Within r²SCAN, Rh₃ScY₂ (100) [No. 65] (d_slab = 9.4 Å) is found to have a work function φ of 3.72 eV.
Al substituting for Hg (site 3 of 3) in MgCd4Hg3S8 [P3m1] (1 in 9) was studied in SevenNet-l3i5 (machine-learned potential), where its ΔE_sub equals -2.06 eV.
In4AlN2As3 [R3m] was studied in r2SCAN+rVV10, where its volume equals 21.5 Å3/atom.
As measured, BaSi2 (P6/mmm) has a = 4.39, c = 4.83 Å (diffraction). Within r²SCAN, BaSi₂ [No. 191] is found to have a unit-cell edge length a of 4.118 angstrom and a c of 5.116 angstrom.
Within HSE, a (001)-oriented film of F₃Ir₂O₂ (~11 Å thick, indexed on the ordered crystal's axes) is found to have a calculated E_gap of 0.00 eV.
Within r²SCAN, AlGaRh₁₂Zr₂ [No. 139] is found to have a ρ of 10.82 g/cc, an average distance from each atom to its closest neighbor of 2.688 angstrom, a unit-cell edge length a of 7.763 angstrom, a c of 7.710 angstrom, an avg. distance from Ga to its 12 NNs of 2.710 angstrom and an avg. distance from Al to its 12 NNs of 2.704 angstrom.
Within LDA, GeSc₂Te [No. 160] is found to have a density of states N(E) averaged over approximately E_F ± 0.4 eV of 0.414 states/eV per atom.
Within PBE0, Li2AgInCl6 [R3] is found to have a calculated largest energy gap near the Fermi level of 4.570 eV and a calculated energy of the lowest unoccupied state relative to the highest occupied state of 4.570 eV.
Within GGA-PBEsol, B₂Ba₂CaSSe₅ [No. 1] (remark: doubtful) is found to have a m_e* of 0.88 m0.
AsMoP (110) [No. 12] (d_slab = 11.8 Å) was studied in LDA, where its density of states N(E) averaged over approximately E_F ± 0.2 eV equals 0.503 states/eV per atom.
Within GGA-PBEsol, the neutral calcium self-interstitial in Ca₆O₈V [No. 139] (supercell of 30 atoms) (remark: doubtful: the average over energy may be far from the value at the Fermi level itself, and can even change the other way) is found to have a density of states N(E) averaged over approximately E_F ± 0.4 eV of 0.192 states/eV per atom.
Within HSE, RuTi₃ (110) [No. 123] (d_slab = 8.6 Å) is found to have a density of states N(E) averaged over approximately E_F ± 0.2 eV of 0.468 states/eV per atom.
Within r²SCAN, Cu₂Ru₆TaTi₇ [No. 12] (well-separated dopants) is found to have a closest separation of the Ta atom pair of 5.332 angstrom.
Within GGA-PBEsol, a cobalt dopant on an iridium site in IrO₂ [No. 205] (sublattice concentration 1/16) is found to have a density of states N(E) averaged over approximately E_F ± 0.4 eV of 0.611 states/eV per atom.
Within r²SCAN, the neutral aluminum self-interstitial in Al₇As₃P₂Sb₂ [No. 160] (pure-element reservoirs, 56-atom supercell) is found to have an E_f of 3.36 eV.
Within HSE06+D3(BJ), Se₁₀Sn₃Ti₂ [No. 12] is found to have a calculated E_gap of 0.00 eV.